According to MACE-MPA-0 (machine-learned potential), Ti2CoNiSi2 [Amm2] (+1.5% biaxial strain in the (010) plane) has a volume of 13.2 Å³/atom.
At the HSE06@PBE level, a 2D form of H2 Mg2 O3 (+0.75% biaxial strain in its plane) shows a calculated band gap of 4.25 eV.
At the HSE level, O6 Pb2 Ti1 Zr1 [R3m, No. 160] shows a calculated band gap of 4.09 eV.
At the LDA level, Ga4 Li4 S3 Se5 [P3m1, No. 156] shows a density of states within about 0.4 eV of the Fermi level of 0.328 states/eV per atom.
At the PET-OMAD-S (machine-learned potential) level, Lu1 O7 Sc1 Si2 [C2, No. 5] shows a volume of 12.0 Å³/atom.
According to GGA-PBE, Lu1 Nb1 O4 [Cmmm, No. 65] has a volume of 13.1 Å³/atom.
According to MEAM (force field), cubic TiC (at 3 GPa) (remark: without LO-TO splitting) has a top optical phonon of 692 cm-1.
According to PET-OMat-S (machine-learned potential), Co2CdZnO4 [Cm] (remark: not the ground state) has a volume of 13.4 Å³/atom.
According to PET-OMat-S (machine-learned potential), Al6 Ga1 N8 Sc1 [C2/m, No. 12] (+0.75% biaxial strain in the (100) plane) has an energy relative to the unstrained cell of 1.275 meV/atom and a mean in-plane stress, positive in tension of 2.887 GPa.
According to GGA-PBEsol, Cs1 Nb2 O7 Tl1 [P4/mmm, No. 123] (at 4 GPa) has a lattice constant a of 3.816 Å, a lattice constant c of 11.10 Å, a density of 6.526 g/cm³, a mean distance to the nearest neighbour of 2.089 Å, a shortest distance from Nb to its first shell of neighbours of 1.774 Å and a longest distance from Nb to its first shell of neighbours of 1.956 Å.
At the AM05 level, CuPt-ordered InSb₀.₅As₀.₅ [R3m, No. 160] (remark: doubtful: it includes the strain energy of another functional's geometry) shows an energy relative to the I-42d structure of 14.97 meV/atom.
At the GGA-PBEsol level, Mn1 Ni1 P1 [P-62m, No. 189] (+1.6% biaxial strain in the (10-10) plane) shows a lattice constant c of 3.455 Å, a density of 7.185 g/cm³, a mean distance to the nearest neighbour of 2.231 Å, a shortest distance from Ni to its first shell of neighbours of 2.172 Å, a longest distance from Ni to its first shell of neighbours of 2.297 Å and a strain normal to the (10-10) plane of -1.389 %.
According to PW91, ordered Ge₀.₅Si₀.₅O₂ [F-43m, No. 216] (remark: doubtful) has a hole mass (harmonic mean over directions) of 1.964 m_e.
At the rigid-ion Morse (force field) level, Ba1 O6 Sr1 Ti2 [Fm-3m, No. 225] (+4.5% biaxial strain in the (001) plane, other dimensions held) shows an energy relative to the unstrained cell of 49.56 meV/atom and a mean in-plane stress, positive in tension of 12.53 GPa.
At the GGA-PBE level, Ga6 In1 Sb7 [R3m, No. 160] (+1% uniaxial strain along [11-20]) shows an energy relative to the unstrained cell of 0.543 meV/atom and a uniaxial stress, positive in tension of 0.599 GPa.
At the Stillinger-Weber (force field) level, S5 Se1 Zn6 [P3m1, No. 156] (-0.75% biaxial strain in the (0001) plane) shows a volume of 20.2 Å³/atom.
According to GFN1-xTB (tight binding), ordered Sn₀.₂₅Ge₀.₆₂₅Si₀.₁₂₅ [P3m1, No. 156] (-2.4% biaxial strain in the (0001) plane, other dimensions held) has an energy relative to the unstrained cell of 14.64 meV/atom and a mean in-plane stress, positive in tension of -3.921 GPa.
At the GGA-PBEsol level, Na3NbSe4 [I-43m] shows a mean electron mass of 0.91 m_e.
At the PET-MAD-S 1.6 (machine-learned potential) level, C2 N3 Nb4 Ti1 [R-3m, No. 166] shows a bulk modulus of 258 GPa.
At the LDA level, 24R-SiC shows a calculated band gap of 1.76 eV. Experiment gives SiC (R3m) a band gap of 2.73 eV (24R, indirect, exciton energy gap (exciton binding energy not added), low temperature, optical absorption and luminescence).
According to r²SCAN, Cr1 Mn1 O4 Sn1 [P2₁2₁2₁, No. 19] has a calculated gap between filled and empty bands at the mesh's k-points, which can be wider than the band gap (0 if under 0.1 eV) of 0.00 eV.
At the MACE-MPA-0+D3(BJ) (machine-learned potential) level, Al3 Ga1 In2 N6 [P31m, No. 157] shows a bulk modulus of 173 GPa.
According to GGA-PBEsol, NaTaO2S [P4/mmm] has an energy of formation of -2.09 eV/atom.
At the PBE+D3(BJ) level, As1 Cu1 In2 S2 [I-4m2, No. 119] (remark: doubtful: differences from other cells or methods may come from unequal k-meshes, smearings or other settings; without LO-TO splitting) shows a top optical phonon of 304 cm-1.
At the B3LYP level, O1 S1 Sn1 [P2₁3, No. 198] (+3% uniaxial strain along [110], other dimensions held) shows a calculated smallest direct gap of 1.057 eV.
According to r²SCAN, a 2D form of Hf2 S2 Se4 Zr1 has a hole mass (harmonic mean over directions) of 0.223 m_e.
At the PET-MAD-S 1.6+D3(BJ) (machine-learned potential) level, As2 Ba2 Zn1 [Ibam, No. 72] shows a volume of 29.9 Å³/atom. When it is measured, the volume is 30.14 Å³/atom (200 K, diffraction).
At the GGA-PBE level, S1 Si1 Zr1 [P4/nmm, No. 129] (remark: without LO-TO splitting) shows a top optical phonon of 343 cm-1. Measurements on S1 Si1 Zr1 (P4/nmm) find a highest zone-centre phonon of 347 cm⁻¹ (tetragonal PbFCl-type, single crystal, 300 K, Raman spectroscopy).
According to GGA-PBEsol, Al1 Ga1 In1 Sb3 [P3m1, No. 156] has a lowest optical phonon at the zone centre (negative if imaginary) of 32.73 cm⁻¹.
According to PET-OMat-S (machine-learned potential), Al1 Ga1 N1 P1 [P3m1, No. 156] (at 3 GPa) has a volume of 15.5 Å³/atom.
At the GGA-PBEsol level, K1 Na1 Nb2 O6 [R3, No. 146] shows a volume of 12.6 Å³/atom.
At the GGA-PBE level, Mn1 Zn4 [Im-3m, No. 229] (remark: not the ground state) shows a largest spin moment on one atom of 2.807 μB.